First-principles data

cubic Mn1 Mo2 W1 (space group F-43m) | HSE | calculated energy gap 0.0 eV
rhombohedral Al1 B1 N2 (space group R3m) | PET-MAD-S 1.6 (machine-learned potential) | volume per atom 8 Å3/atom
trigonal Ga2 In1 Se2 Te1 (space group P3m1), under biaxial strain of +1.2% in the (0001) plane | TASK | calculated smallest direct gap 0.789 eV
rhombohedral P4 S1 Sc4 Zn1 (space group R3m) | vdW-DF2 | volume per atom 26 Å3/atom
Co4Ni (space group Immm) | HSEsol | DOS within ~0.2 eV of EF 0.324 states/eV per atom | spin polarization around the Fermi energy -29.65 % | maximum site-projected spin moment 2.117 Bohr magnetons
rhombohedral Au1 P1 Sr2 (space group R-3m) | MACE-MPA-0 (machine-learned potential) | volume per atom 32 Å3/atom
orthorhombic C1 Hf1 N3 Zr3 (space group Pmm2) | vdW-DF | E_f -1.8 eV atom⁻¹
L12 Pt3Ag (space group Pm-3m), [001] axis strained by +1.6%, remaining dimensions unchanged | r²SCAN (remark: without LO-TO splitting) | highest phonon wavenumber at q = 0 (without LO–TO splitting) 191 cm^-1
magnetite (Fe3O4), pressure: 10 GPa | HSE | volume per atom 10 Å3/atom [experiment: Fe3O4 (Fd-3m) at ambient pressure: volume 10.51 Å³/atom (14 K, diffraction)]
ZrPb2S3Se3 (space group P3m1) | HSE06+D3(BJ) (remark: doubtful: it includes the strain energy of another functional's geometry) | E_f -0.6 eV atom⁻¹
Li2GeSe2Te (space group Imm2), +3% biaxial strain in the (001) plane | SevenNet-0 (machine-learned potential) | energy difference ΔE with respect to the unstrained lattice 4.031 meV/atom | average in-plane stress (σxx + σyy)/2 (tensile > 0) 0.815 GPa
marcasite FeS2, pressure: 8 GPa | GGA-PBEsol | volume per atom 12 Å3/atom [experiment: FeS2 (Pnnm) at ambient pressure: volume 13.61 Å³/atom (diffraction)]
Sr4NiPtZn2N2 (space group I4/mmm) | PET-OMat-S (machine-learned potential) | GH 26.54 GPa | modulus of elasticity (Hill average) 69.11 GPa | highest Γ-point phonon frequency of the simulation cell 796.2 cm^-1 | Sr2NiZnN–Sr2PtZnN mixing energy (P4/mmm endmembers as reference) -4.312 meV/atom | isotropic Poisson ratio (VRH) 0.302 | polycrystalline longitudinal elastic wave velocity vl 4.045 km s⁻¹
Ga3Al2PAs4 (space group R3m), -2.4% uniaxial strain along [11-20] | r²SCAN | lowest optical-branch frequency at the BZ center (negative for an imaginary mode) 48.09 cm^-1
orthorhombic Co1 Nb2 Si2 (space group Immm) | GGA-PBEsol | volume per atom 14 Å3/atom
monoclinic ordered In0.25Al0.75N (space group Pm), under biaxial strain of -1% in the (010) plane | PET-OMAD-S (machine-learned potential) | volume per atom 11 Å3/atom